DFT results

SC16 AsGa, biaxially strained by +2.25% in the (111) plane by GFN1-xTB (tight binding) -> E(ε) − E(0) 6.830 meV/atom, average in-plane stress (tensile positive) 2.121 GPa
Ba₂In₃Zn (Cm), cell parameters taken from Ba₂MgIn₃ by PBEsol+D3(BJ) -> density of states N(E) averaged over approximately EF ± 0.2 eV 0.533 states/eV per atom
RhPt5 (Cmmm), -1.5% biaxial strain in the (010) plane by TPSS -> density of states N(E) averaged over approximately EF ± 0.2 eV 1.819 states/eV per atom
MgLuAlO4 (Imma), -1% uniaxial strain along [010] by r2SCAN meta-GGA -> lattice parameter a 5.970 angstrom, unit-cell parameter b 6.211 angstrom, c-axis length 8.650 angstrom, ρ_calc 6.010 g/cm3, mean nearest-neighbour (NN) spacing 1.984 angstrom, shortest center-to-vertex distance in the Al coordination polyhedron 1.919 angstrom
SeV (P6₃/mmc), biaxially strained by -2.4% in the (0001) plane by HSE06 hybrid DFT (remark: not the ground state) -> magnetic moment 1.5 μB per atom
chalcopyrite BCuS₂ by r2SCAN meta-GGA -> arithmetic mean of the Voigt and Reuss shear moduli 69.18 GPa, Young's modulus (Voigt–Reuss–Hill average) 174.7 GPa, elastic tensor component C11 187.9 GPa, elastic tensor component C12 87.97 GPa, elastic tensor component C13 93.33 GPa, elastic tensor component C33 179.1 GPa
Na₂Sc₂SeTe₃ (C2) by DFT (PBEsol) -> ρ_calc 3.763 g/cm3, mean nearest-neighbour (NN) spacing 2.715 angstrom, lattice parameter a 11.89 angstrom, unit-cell parameter b 7.409 angstrom, c-axis length 7.352 angstrom, lattice angle β of the conventional cell 125.5 degrees
Al2S2Se (C2/m) by HSE06+D3(BJ) -> ΔHf -1.2 eV/atom
AlBP₂ (P3m1), uniaxial [112̄0] strain of +2%, laterally clamped by TASK -> computed smallest direct gap 1.768 eV
Ruddlesden-Popper Sr2TiO4 (I4/mmm), +3.6% shear strain between [110] and [001] by r2SCAN meta-GGA -> mean nearest-neighbour (NN) spacing 2.109 angstrom, shortest center-to-vertex distance in the Sr coordination polyhedron 2.480 angstrom, maximum distance from Sr to its first-shell neighbors 2.776 angstrom
GaSSeTl (P6₃mc) by vdW-DF3-opt2 -> min. optical phonon freq. at Γ (imag. as negative) 14.77 cm⁻¹
CaPdAl6 (P4/mmm) by SG4 -> ΔHf -0.3 eV/atom
Ruddlesden-Popper Ba₂O₄Sn, ε_[001] = -1%, uniaxial by HSE06 hybrid DFT -> mean atomic volume 16 A^3/atom [experiment: unstrained Ba2O4Sn (I4/mmm): volume = 16.17 Å³/atom (diffraction)]
Cs₂F₄OSTe (Cm) by DFT (PBEsol) -> electron band mass 0.99 mₑ
Br₂CsF₂Rb (I4mm) by HSE06 hybrid DFT -> computed E_gap 3.8 eV
CdKNaS₂ (I4̄m2) by DFT (PBEsol) (remark: without LO-TO splitting) -> ω_max(Γ) 293 cm⁻¹
VNi6Bi (P4/mmm), -3% biaxial strain in the (001) plane by DFT (PBEsol) -> min. optical phonon freq. at Γ (imag. as negative) -59.73 cm⁻¹
AgZn₂Zr₃ (P4/mmm) by r2SCAN meta-GGA -> lattice parameter a 3.284 angstrom, c-axis length 10.53 angstrom, ρ_calc 7.493 g/cm3, mean nearest-neighbour (NN) spacing 2.886 angstrom, shortest center-to-vertex distance in the Ag coordination polyhedron 2.988 angstrom, maximum distance from Ag to its first-shell neighbors 3.553 angstrom
NV₂Zn (P6₃/mmc), cell parameters taken from Ti₂ZnN by revTPSS -> density of states N(E) averaged over approximately EF ± 0.2 eV 0.673 states/eV per atom
Cd₄Hg₂S₃Se₃ (P3m1) by r2SCAN meta-GGA (remark: without LO-TO splitting) -> ω_max(Γ) 286 cm⁻¹
ordered In₀.₈Ga₀.₂As (Imm2), ε_[100] = -1%, uniaxial by PET-OMAD-S (machine-learned potential) (remark: without LO-TO splitting) -> ω_max(Γ) 240 cm⁻¹ [experiment: unstrained In0.8Ga0.2As (alloy, F-43m): highest zone-centre phonon = 250 cm⁻¹ (far-infrared reflectivity)]
InMnNO (Pmc2₁), cell parameters taken from MgInNO by DFT (PBEsol) -> min. optical phonon freq. at Γ (imag. as negative) 62.62 cm⁻¹
FeNi₁₀Pt (C2/m), uniaxial [010] strain of -2.4%, laterally clamped by EAM (force field) -> E(ε) − E(0) 4.907 meV/atom, σ (uniaxial, tension positive) -5.995 GPa
CN₄Nb₄V (P6̄m2) by DFT (PBEsol) -> elastic tensor component C33 820.4 GPa, elastic tensor component C44 194.3 GPa, VRH Poisson's ratio 0.244, isotropic aggregate VP 8.674 km s⁻¹, speed of sound (shear waves, polycrystal) 5.049 km s⁻¹, θD^el 765.4 K